First-principles data

Ti2Pt [I4/mmm] / GAM / volume: 16.2 Å³ per atom
trigonal ordered In0.25Al0.75Bi [No. 156] / r2SCAN (remark: without LO-TO splitting) / top optical phonon: 294 cm⁻¹
rhombohedral Ba3P2O8 [No. 166] / r2SCAN (remark: without LO-TO splitting) / top optical phonon: 1045 cm⁻¹ [measured: highest zone-centre phonon = 1043 cm⁻¹ (powder, Raman)]
hexagonal ordered Mg0.5Hg0.5O [No. 194] / PBEsol / hole mass (harmonic mean over directions): 1.361 m_e / shear modulus (Hill average): 28.92 GPa / Young's modulus (Hill average): 79.44 GPa / elastic constant C11: 146.0 GPa / elastic constant C12: 49.51 GPa / elastic constant C13: 58.35 GPa
SbGa3Se4Te2 [Cm] / LDA (remark: doubtful: it includes the strain energy of another functional's geometry) / energy of formation: -0.29 eV per atom
rhombohedral Ir3Au [No. 166] / r2SCAN / density of states within about 0.2 eV of the Fermi level: 0.872 states/eV per atom / mean Fermi velocity: 5.495 10⁵ m/s / shear modulus (Hill average): 122.7 GPa / Young's modulus (Hill average): 323.2 GPa / elastic constant C11: 548.7 GPa / elastic constant C12: 200.7 GPa
monoclinic Sr2MgAlIn2 [No. 8], uniaxial [010] strain of +2.25% / HSE06 / density of states within about 0.2 eV of the Fermi level: 0.350 states/eV per atom / energy relative to the unstrained cell: 3.069 meV/atom / uniaxial stress, positive in tension: 1.306 GPa
trigonal MgCa2F6 [No. 162] / PBEsol / elastic constant C13: 57.82 GPa / elastic constant C33: 83.25 GPa / elastic constant C44: 48.47 GPa / Poisson's ratio (Hill average): 0.296 / longitudinal speed of sound in a polycrystal: 6.443 km/s / transverse speed of sound in a polycrystal: 3.468 km/s
orthorhombic Ba2HfZrAu4Ga4 [No. 44] / HSE06 / energy of formation: -0.67 eV per atom
rhombohedral SnPb3S8 [No. 148] / LC-ωPBE / computed band gap: 5.03 eV
Cs2Sn2Br2Cl3I [Amm2] / SCAN (remark: doubtful: it includes the strain energy of another functional's geometry) / energy of mixing from Cs2Sn2Cl5I and Cs2Sn2Br5I in the Amm2 structure: -4.028 meV/atom
orthorhombic Mg3Ni5PdSb3 [No. 44] / r2SCAN / mean distance from Ni to its 8 nearest neighbours: 2.671 Å
tetragonal Sr2CuO4 [No. 139], at a pressure of 4 GPa / r2SCAN / lowest optical phonon at the zone centre (negative if imaginary): 132.9 cm⁻¹
tetragonal Hg2CdZnTe4 [No. 82] / r2SCAN+D4 / mean electron mass: 0.04 electron masses
Cr3Si-type V3Ge, uniaxial [110] strain of -1.2% / r2SCAN+rVV10 / density of states within about 0.2 eV of the Fermi level: 1.383 states/eV per atom / energy relative to the unstrained cell: 0.761 meV/atom / uniaxial stress, positive in tension: -1.657 GPa
rock-salt SnTe [Fm-3m], +2% biaxial strain in the (111) plane, other dimensions held / r2SCAN / energy relative to the unstrained cell: 7.664 meV/atom / mean in-plane stress, positive in tension: 1.836 GPa
tetragonal CaSc2AlO [No. 123] / AM05 / volume: 18.0 Å³ per atom
CGe3 [P-4m2] / GFN1-xTB (tight binding) / bulk modulus: 96 GPa
orthorhombic Ta5Zr [No. 65], cell parameters taken from Ta5Nb / PBEsol / lowest optical phonon at the zone centre (negative if imaginary): 65.33 cm⁻¹
B1 CaO, uniaxial [110] strain of +0.8% / LDA / static permittivity: 15.1 [measured: unstrained CaO (Fm-3m): static permittivity = 11.6]
tetragonal In2N [No. 141], cell parameters taken from Sc2N / r2SCAN / lowest optical phonon at the zone centre (negative if imaginary): -223.4 cm⁻¹
tetragonal MgCdZn2S4 [No. 82] / r2SCAN+D3(BJ) / static permittivity: 7.9
In3Al2As2P3 [Imm2] / HISS+SOC / computed band gap: 1.90 eV
trigonal Pb2BO3Br [No. 150] / optB88-vdW / mean electron mass: 0.91 electron masses
InGa4As2Sb3 [R3m], +1.5% uniaxial strain along [0001] / PET-OMat-S (machine-learned potential) / lowest optical phonon at the zone centre (negative if imaginary): 32.02 cm⁻¹
tetragonal HgCu4 [No. 87], uniaxial [110] strain of +2%, laterally clamped / r2SCAN / density of states within about 0.2 eV of the Fermi level: 0.276 states/eV per atom / energy relative to the unstrained cell: 2.683 meV/atom / uniaxial stress, positive in tension: 3.131 GPa
hcp Ir [No. 194] / PBEsol / elastic Debye temperature: 367.2 K [measured: Ir (fcc, Fm-3m): Debye temperature = 425 K (0 K)]
BaIrGe [P4/nmm], +3% biaxial strain in the (001) plane / HSE06 (remark: doubtful: it relaxed to a cell whose proportions differ from the given one's by over 8%) / lowest optical phonon at the zone centre (negative if imaginary): 64.66 cm⁻¹
tetragonal Mg2Mn2SeTe3 [No. 115] / optB88-vdW+SOC (remark: not the ground state; doubtful: the gap is so narrow that the bands may be inverted) / mean electron mass: 3.29 electron masses
TaZnSi2 [P4/mmm] / r2SCAN+rVV10 / volume: 14.5 Å³ per atom
tetragonal ordered Mg0.5Zn0.5Te [No. 115], +0.5% isotropic strain within the (100) plane / DD-RSH-CAM / computed band gap: 2.71 eV
monoclinic VSn3Se8 [No. 10] / rVV10 / energy of formation: -0.35 eV per atom